Computed values

formula  space group  case  theory  remark  atomic volume [Å³ per atom]  experimental value
Zn2SnGeO6  R3  +1.5% biaxial strain in the (0001) plane  r²SCAN  -  10.9  -
CuAu-ordered GaInSb2  P-4m2  -  GGA-PBE  -  33.2  -
orthorhombic PtAuCuAl  Pmmm  under 9 GPa pressure  GGA-PBEsol  -  13.6  -
delafossite LuAgO2  R-3m  -  optB88-vdW  doubtful: the cell isn't fully relaxed  15.9  -
monoclinic ordered WSe<sub>0.75</sub>Te<sub>1.25</sub>  Pm  +1% (001) biaxial strain  PBE+D3(BJ)  -  23.2  -
Nb3Zn  Pmm2  -  GGA-PBE  -  17.5  -
tetragonal Ti<sub>3</sub>W<sub>2</sub>Al<sub>11</sub>  P4mm  -  EAM (force field)  -  16.9  -
cubic perovskite lead metastannate  -  -  revTPSS  -  13.8  PbSnO3 (Fd-3m): volume = 15.39 Å³/atom (diffraction)
Ga4NP3  P-4m2  -  GFN1-xTB (tight binding)  -  20.0  -
tetragonal Sr<sub>2</sub>AuCrO<sub>4</sub>  P4/mmm  -  GGA-PBEsol  not the ground state  14.2  -
Mg2PdAg  P4/mmm  -  r²SCAN  -  16.9  -
B2 CoFe  -  -  SCAN  -  11.4  volume = 11.66 Å³/atom (diffraction)